First-principles data

When Bi4GaAlSb6 in Pm is calculated with DFT-r2SCAN, the average volume per atom is 32.3 Å³/atom.

We ran MACE-MPA-0 (machine-learned potential) on tetragonal BaTiO3 in P4mm and found that its average volume per atom is 13.4 Å³/atom. Measurements on it find a volume of 12.86 Å³/atom (diffraction).

When Fe$_2$Co$_2$Ni in R3m, rhombohedral is calculated with DFT-r2SCAN (remark: doubtful: it includes the strain energy of another functional's geometry), the heat of formation is 0.03 eV atom⁻¹.

When LiSbOSe in R3m, rhombohedral is calculated with SevenNet-l3i5 (machine-learned potential) (remark: without LO-TO splitting), the top zone-centre optical mode is 304 cm-1.

When orthorhombic perovskite magnesium titanate is calculated with rigid-ion Morse (force field), the ΔE relative to I4/mcm is -121.7 meV atom⁻¹.

We ran DFT-HSE06 on ordered Ga$_{0.125}$Al$_{0.875}$As in P$\bar{4}$m2, tetragonal (under biaxial strain of +3% in the (001) plane, other dimensions fixed) (remark: doubtful: the step to a band edge, which was taken from another method's bands, may not hold here) and found that its calculated bandgap is 1.99 eV.

We ran DFT-PBEsol on In$_2$AlN$_3$ in P$\bar{3}$m1, trigonal (-2.4% strain applied along the [11$\bar{2}$0] axis) and found that its electron band mass is 0.14 m₀.

We ran DFT-r2SCAN on PbCNi$_3$ in Pm$\bar{3}$m, cubic and found that its electronic density of states near the Fermi level (within about 0.2 eV) is 0.632 states/eV per atom.

When InGaS3 in C2/m is calculated with PET-OMAD-S (machine-learned potential), the average volume per atom is 21.4 Å³/atom.

When PdAgCuBi in P3m1 (on the lattice of PdAgCuIn) is calculated with RPBE, the electronic density of states near the Fermi level (within about 0.2 eV) is 0.313 states/eV per atom.

When LaYCr2O6 in R3 is calculated with MACE-MPA-0 (machine-learned potential), the average volume per atom is 12.0 Å³/atom.

We ran DFT-PBE on Zr$_2$AlN MAX phase (under biaxial strain of +1.6% in the (0001) plane) and found that its average volume per atom is 17.0 Å³/atom.